Simulation summary

Calculations on NbOBr2I in C2/m with HSE06+D3(BJ) yield a theoretical band gap of 1.6 eV.
Calculations on YTlSe3 in R3m with HSE06+D3(BJ) yield a theoretical band gap of 1.0 eV.
With DFT (r2SCAN), we obtain for Cd3SbClI2 in Pm a theoretical band gap of 1.0 eV.
Calculations on GaPSe4 in P-42c with rVV10 yield a theoretical band gap of 1.1 eV.
In experiments on MoTe2 (P63/mmc), the band gap is 0.85 eV (ionic gate spectroscopy). With optB86b-vdW, we obtain for 2H-MoTe2 in P63/mmc (+1% uniaxial strain along [11-20]) a theoretical band gap of 0.7 eV.
With r²SCAN0, we obtain for BaNiF6 (barium hexafluoronickelate(IV)) in R-3m (uniaxial [1-100] strain of -1%) a theoretical band gap of 4.9 eV.
Calculations on KRb2InCl6 in R-3 with WC yield a theoretical band gap of 3.7 eV.
Calculations on NiGe in P213 with MS-PBEl yield a theoretical band gap of 0.0 eV.
With mBJ, we obtain for SiGe7 in P-4m2 (at 2 GPa) a theoretical band gap of 1.0 eV.
With PBEsol+DMFT, we obtain for Sc5Co4Ni in P4/mmm (uniaxial [100] strain of +0.8%) a theoretical band gap of 0.0 eV.
Measurements on unstrained Ga2SeTe2 (defect zincblende, vacancies without long-range order, F-43m) find a band gap of 1.27 eV (optical transmission and reflectance). With HLE17, we obtain for Ga2SeTe2 in Imm2 (biaxial ε∥ = +1%, (001) plane) a theoretical band gap of 1.3 eV.
Calculations on CdB2TiO6 in R-3 with hybrid DFT (HSE06) yield a theoretical band gap of 4.5 eV.